Simulation summary

CsCl-type ScAg by r²SCAN (remark: without LO-TO splitting) -> highest-frequency Γ mode without LO–TO splitting 164 cm^-1
CaNi2F6 (P-31m) by r²SCAN+U (remark: without LO-TO splitting) -> highest-frequency Γ mode without LO–TO splitting 473 cm^-1
MnGeF4 (Pmn21) by r²SCAN+U (remark: has imaginary modes; without LO-TO splitting) -> highest-frequency Γ mode without LO–TO splitting 534 cm^-1
geikielite (MgTiO3) by r²SCAN (remark: without LO-TO splitting) -> highest-frequency Γ mode without LO–TO splitting 717 cm^-1; vs measured: highest zone-centre phonon 714 cm⁻¹ (powder, 293 K, Raman spectroscopy)